1. CdAg (space group Pm-3m): r2SCAN bulk modulus K 88 GPa
2. alpha-Mg3Bi2 (space group P-3m1): r2SCAN bulk modulus K 41 GPa; vs measured: bulk modulus = 37 GPa (trigonal CaAl2Si2-type, 300 K, equation of state fit to powder XRD)